formula  space group  system  method  remark  mean atomic volume [Å^3/atom]  lab value
Tl2BiSbS4  C2/m  -  GGA-PBEsol  -  25.5  -
TcN (technetium mononitride)  Pm-3m  at 6 GPa  GGA-PBE  -  10.7  -
zinc blende gallium(III) nitride  -  -1.2% biaxial strain in the (110) plane  GGA-PBEsol  -  11.2  unstrained GaN (P63mc): volume = 11.52 Å³/atom (diffraction)
Mo2SSe2Te  P3m1  -  MACE-MPA-0+D3(BJ) (machine-learned potential)  -  20.5  -
body-centered cubic molybdenum  -  -  GGA-PBE  -  15.8  volume = 15.59 Å³/atom (diffraction)
Hf2S2SeTe  P3m1  -  PBE+D3(BJ)  doubtful  24.2  -
InS  P-6m2  -  PBE+D3(BJ)  -  26.2  InS (Pnnm): volume = 23.29 Å³/atom (diffraction)
MoW2N3  P-62c  -  TPSS  -  10.2  -
NaSb2  Fd-3m  -  PBEsol+D3(BJ)  -  28.0  -
ZrSiO4 (zirconium orthosilicate)  I41/amd  -  GGA-PBEsol  -  10.9  volume = 10.95 Å³/atom (diffraction)
AlB2-type yttrium diboride  -  -  LDA  -  11.5  volume = 11.98 Å³/atom (diffraction)
Co3Ni3P2As4  Cm  -0.8% biaxial strain in the (010) plane  GGA-PBEsol  -  12.8  -
zinc-blende AlAs  F-43m  -  GGA-PBEsol  -  22.9  volume = 22.67 Å³/atom (diffraction)
In2Ga2SbAs3  Pm  -  MACE-MPA-0+D3(BJ) (machine-learned potential)  -  27.2  -
K2TaNbO6  Amm2  -0.75% biaxial strain in the (001) plane  GGA-PBEsol  -  12.6  -
Cs2YAgCl6  Fm-3m  +2% biaxial strain in the (001) plane  PET-OMAD-S (machine-learned potential)  -  30.2  -
SrBiO2I  Cmcm  -  PET-OMAD-S (machine-learned potential)  -  22.5  volume = 22.80 Å³/atom (diffraction)
ordered In0.75Ga0.25P  P-43m  -2% uniaxial strain along [110]  MACE-MPA-0+D3(BJ) (machine-learned potential)  -  24.3  -
MoSiC2  P3m1  -  PET-OMat-S (machine-learned potential)  -  11.6  -
cubic niobium mononitride  -  -  GGA-PBE  -  11.0  volume = 10.57 Å³/atom (diffraction)
PtNiGeSi  Pmn21  -  GGA-PBE  -  14.7  -
IrPd3Si4  Pm  -  MACE-MPA-0 (machine-learned potential)  -  14.7  -
beta-brass (CuZn)  Pm-3m  -  RPBE  -  13.6  volume = 12.77 Å³/atom (diffraction)
NiHfO3  R3c  -  r²SCAN  -  11.1  -